rhombohedral Sb2Se3 (R-3m); PBE+D3(BJ); lattice constant a: 4.020 Å; cell parameter along the c axis: 28.02 Å; mass per unit volume: 6.105 g/cm³; mean nearest-neighbour distance: 2.833 Å; mean interlayer spacing ⟨d⟩: 9.339 Å [measured: Sb2Se3 (Pnma): density = 5.848 g/cm³; Sb2Se3 (R-3m): a = 4.02 Å (film, 15 nm, RHEED)]